mBJ run on hexagonal LiO (space group P63/mmc) finished: calculated electronic band gap = 4.8 eV [expt.: optical gap = 3.0 eV (powder, 295 K, UV/Vis diffuse reflectance)]
DFT-r2SCAN run on Mg4CuSi (space group I422) finished: electron-phonon resistivity at 300 K = 13 uOhm cm